rhombohedral Hf2V3Co (#166) | optPBE-vdW (remark: without LO-TO splitting) | highest zone-center phonon frequency 319 cm⁻¹
rhombohedral In2Ga3Al2Sb7 (#160) | PBEsol (remark: without LO-TO splitting) | highest zone-center phonon frequency 316 cm⁻¹
tetragonal Au3AsTe4 (#121), +0.75% (001) biaxial strain | PBEsol (remark: without LO-TO splitting) | highest zone-center phonon frequency 170 cm⁻¹
rhombohedral HgGa4P4Se (#160), +1.5% (0001) biaxial strain, out-of-plane dimension fixed | r2SCAN (remark: without LO-TO splitting) | highest zone-center phonon frequency 369 cm⁻¹
TiTaAl2 (P2/m) | HSE06 (remark: without LO-TO splitting) | highest zone-center phonon frequency 338 cm⁻¹
trigonal WMo3S6Te2 (#156) | r2SCAN+rVV10 (remark: without LO-TO splitting) | highest zone-center phonon frequency 459 cm⁻¹
tetragonal MoAuZn (#99) | PET-OMAD-S (machine-learned potential) (remark: without LO-TO splitting) | highest zone-center phonon frequency 225 cm⁻¹
Al6P2As3Sb (P3m1) | GFN1-xTB (tight binding) (remark: without LO-TO splitting) | highest zone-center phonon frequency 420 cm⁻¹
monoclinic MgHg5Se2Te4 (#8), at 2 gigapascals | r2SCAN (remark: without LO-TO splitting) | highest zone-center phonon frequency 282 cm⁻¹
tetragonal CaFe2S4 (#87) | PBEsol (remark: without LO-TO splitting) | highest zone-center phonon frequency 424 cm⁻¹
cubic NbRuMo2 (#216) | PET-OMAD-S (machine-learned potential) (remark: without LO-TO splitting) | highest zone-center phonon frequency 223 cm⁻¹
trigonal Na2ZrAs2 (#164) | PET-OMat-S (machine-learned potential) (remark: without LO-TO splitting) | highest zone-center phonon frequency 210 cm⁻¹
Ba4SbCl5 (Immm) | PBEsol (remark: without LO-TO splitting) | highest zone-center phonon frequency 178 cm⁻¹
hexagonal NiAu2Sn2 (#187) | PBEsol (remark: without LO-TO splitting) | highest zone-center phonon frequency 195 cm⁻¹
trigonal CaMgAu2In2 (#164) | PBEsol (remark: without LO-TO splitting) | highest zone-center phonon frequency 222 cm⁻¹
trigonal Sn6SiC (#156), +1.5% (0001) biaxial strain | PBEsol (remark: without LO-TO splitting) | highest zone-center phonon frequency 521 cm⁻¹
rhombohedral CdIn2SiO6 (#146), +2.25% (0001) biaxial strain, out-of-plane dimension fixed | r2SCAN (remark: without LO-TO splitting) | highest zone-center phonon frequency 662 cm⁻¹
CaTiO3 (R-3) | PBEsol (remark: without LO-TO splitting) | highest zone-center phonon frequency 692 cm⁻¹
cubic In2O3, -1.2% (001) biaxial strain | PBEsol (remark: without LO-TO splitting) | highest zone-center phonon frequency 611 cm⁻¹ [measured: In2O3 (Ia-3): highest zone-centre phonon = 636 cm⁻¹ (at 10 K, by Raman spectroscopy, on a single crystal)]
HfSnS4 (P3m1), +3% uniaxial strain along [1-100] | HSE06+D3 (remark: without LO-TO splitting) | highest zone-center phonon frequency 361 cm⁻¹
cubic ZrV4W (#216), at 3 gigapascals | SevenNet-l3i5 (machine-learned potential) (remark: without LO-TO splitting) | highest zone-center phonon frequency 288 cm⁻¹
Rb5KO2Te (P4/mmm) | HISS (remark: without LO-TO splitting) | highest zone-center phonon frequency 318 cm⁻¹
trigonal LiSnGaF6 (#149) | r2SCAN (remark: without LO-TO splitting) | highest zone-center phonon frequency 533 cm⁻¹
tetragonal AgCu2SbSe4 (#121) | PET-MAD-S 1.6 (machine-learned potential) (remark: without LO-TO splitting) | highest zone-center phonon frequency 208 cm⁻¹
orthorhombic TaNbP2 (#25) | PBEsol (remark: without LO-TO splitting) | highest zone-center phonon frequency 402 cm⁻¹
tetragonal AgB (#139) | PBEsol (remark: without LO-TO splitting) | highest zone-center phonon frequency 985 cm⁻¹
Co2NbSi2 (I4/mmm), on the lattice of Co2HfSi2 | HSE06 (remark: without LO-TO splitting) | highest zone-center phonon frequency 539 cm⁻¹
tetragonal TaVCu6Zn4 (#139) | PBEsol (remark: without LO-TO splitting) | highest zone-center phonon frequency 283 cm⁻¹
LiCaIrH6 (F-43m) | HSE06 (remark: without LO-TO splitting) | highest zone-center phonon frequency 2116 cm⁻¹
D03-ordered Fe3Al, +2% (001) biaxial strain | MEAM (force field) (remark: without LO-TO splitting) | highest zone-center phonon frequency 344 cm⁻¹
rhombohedral Mg5STe4 (#160) | MACE-MPA-0 (machine-learned potential) (remark: without LO-TO splitting) | highest zone-center phonon frequency 342 cm⁻¹
tetragonal LuZrTi2P2 (#107), -1.5% (001) biaxial strain | r2SCAN (remark: without LO-TO splitting) | highest zone-center phonon frequency 372 cm⁻¹